{"compound": "HgMnTeO6", "space_group": "#149", "method": "r2SCAN+U", "calculated minimum vertical gap between the valence and conduction bands [eV]": 2.28, "calculated E_gap with SO coupling [eV]": 1.79}
{"compound": "LaRh3Sb2", "space_group": "C2/m", "method": "r2SCAN", "V/N [Å³/atom]": 20}
{"compound": "CsLiUCl5", "space_group": "#15", "method": "r2SCAN+U", "nearest-neighbour Li–Cl distance [Å]": 2.41, "nearest-neighbour U–Cl distance [Å]": 2.76, "nearest-neighbour Cs–Cl distance [Å]": 3.38}
{"compound": "lammerite (copper(II) arsenate)", "experiment": "refractive index 1.9 (lammerite, at 589 nm)", "method": "r2SCAN shifted to the HSE06 gap", "static refractive index n(0)": 1.94, "electronic dielectric constant": 3.76, "optical constant n at 589 nm": 1.99, "long-wavelength birefringence": 0.045, "optical anisotropy Δn (589 nm)": 0.055, "Abbe's number": 23}
{"compound": "Cs2RbMn2F7", "space_group": "#139", "method": "r2SCAN+U", "ΔE_hull [meV atom⁻¹]": 1, "mass density [g/cm³]": 4.61}
{"compound": "Ta2Ni3Ga", "space_group": "#194", "method": "r2SCAN", "bulk modulus [GPa]": 220}
{"compound": "Ag5Au2Ge", "space_group": "Pbam", "method": "r2SCAN", "unscreened intraband plasma energy [eV]": 5.87, "minimum unscreened plasma energy over polarizations [eV]": 5.55, "localized surface plasmon resonance quality factor −ε_1/ε_2 at 633 nm": 1.2, "solar absorptance of an opaque sample [%]": 23, "fraction of daylight transmitted by a 10-nm-thick film [%]": 29, "hyperbolic window width [eV]": 0.00}
{"compound": "C4H5N2O3P", "space_group": "#14", "method": "r2SCAN+rVV10", "2p orbital population per O atom (occupied states)": 5.0, "O 2p-band center vs. VBM (occupied states) [eV]": -3.34, "2p orbital population per N atom (occupied states)": 3.6, "N 2p-band center vs. VBM (occupied states) [eV]": -4.15}
{"compound": "TiPd2", "space_group": "#139", "method": "r2SCAN", "remark": "elastically unstable", "single-crystal elastic constant C11 [GPa]": 170, "single-crystal elastic constant C12 [GPa]": 222, "single-crystal elastic constant C13 [GPa]": 143, "single-crystal elastic constant C33 [GPa]": 240, "single-crystal elastic constant C44 [GPa]": 73.1, "single-crystal elastic constant C66 [GPa]": 101}
{"compound": "FeRh2", "space_group": "#141", "method": "r2SCAN", "N(E_F) [per eV per atom]": 0.85}
{"compound": "BaAg2SiTe2Se2", "space_group": "#5", "method": "r2SCAN+rVV10", "single-crystal elastic constant C46 [GPa]": -5.3}
{"compound": "SrMgIn2Ga", "space_group": "#119", "method": "r2SCAN", "L*": 83, "a* value": -1, "CIELAB b*": 4, "colour coordinate C* (CIELAB)": 4}
{"compound": "PtAlTeO6", "space_group": "#102", "method": "r2SCAN", "position of the reflectivity dip [nm]": 580, "reflectivity at the dip wavelength [%]": 9}
{"compound": "UCoGe", "space_group": "#62", "method": "r2SCAN", "size of the Ge NMR quadrupolar coupling C_Q [MHz]": 20.7, "Ge NQR frequency ν_NQR (highest line) [MHz]": 3.44}
{"compound": "C9H17CoN6", "space_group": "P-1", "method": "r2SCAN+SOC", "valence-band spin splitting Δ_v [meV]": 0.00, "k-linear spin-splitting coefficient of the valence band [eV Å]": 0.00, "conduction-band spin splitting [meV]": 0.00, "conduction-band spin-splitting coefficient α [eV Å]": 0.00}
{"compound": "CsC4O3SF9", "space_group": "#4", "method": "r2SCAN+rVV10", "average Bader charge of Cs [e]": 0.93, "average Bader charge of C [e]": 1.43, "average Bader charge of O [e]": -1.41, "average Bader charge of S [e]": 3.48, "average Bader charge of F [e]": -0.66}
{"compound": "Ba4Te3", "space_group": "#166", "method": "r2SCAN+rVV10", "average Bader charge of Ba [e]": 1.20, "average Bader charge of Te [e]": -1.46}
{"compound": "NaGd3Ti2Sb2O14", "space_group": "#12", "method": "r2SCAN", "5s orbital population per Sb atom (occupied states)": 0.7, "Sb 5s-band center vs. VBM (occupied states) [eV]": -8.23, "5p orbital population per Sb atom (occupied states)": 1.0, "Sb 5p-band center vs. VBM (occupied states) [eV]": -4.98, "2p orbital population per O atom (occupied states)": 5.0, "O 2p-band center vs. VBM (occupied states) [eV]": -2.42}
{"compound": "ScTiSbO6", "space_group": "#163", "method": "r2SCAN", "ΔE_hull [meV atom⁻¹]": 58, "atomisation energy per atom [eV per atom]": 5.90, "mass density [g/cm³]": 5.02, "formation energy E_f calculated with spin–orbit coupling (SOC) [eV per atom]": -2.750}
{"compound": "La2FePtN", "space_group": "#123", "method": "r2SCAN", "volume-normalized absorption cross section of a small nanosphere in water (400–700 nm) [μm²/μm³]": 18, "volume-normalized absorption cross section of a small nanosphere in water (700–1350 nm) [μm²/μm³]": 8.3}
{"compound": "alpha-MnC2O4·2H2O", "experiment": "volume 10.20 Å³/atom (293 K, diffraction)", "method": "r2SCAN+U+rVV10", "V/N [Å³/atom]": 9}
{"compound": "GdCu2Sn2", "space_group": "#129", "method": "r2SCAN", "gadolinium electric field gradient (V_zz) [×10²¹ V/m²]": 5.29, "EFG asymmetry (Gd)": 0.00, "size of the Gd NMR quadrupolar coupling C_Q [MHz]": 163, "Gd NQR frequency ν_NQR (highest line) [MHz]": 81.3}
{"compound": "Pd6In2B", "space_group": "#225", "method": "r2SCAN", "2p orbital population per B atom (occupied states)": 2.2, "occupied B 2p band centre relative to E_F [eV]": -5.59}
{"compound": "NiInGa", "space_group": "#216", "method": "r2SCAN", "4s orbital population per Ga atom (occupied states)": 1.2, "occupied Ga 4s band centre relative to E_F [eV]": -6.38, "4p orbital population per Ga atom (occupied states)": 2.2, "occupied Ga 4p band centre relative to E_F [eV]": -3.38}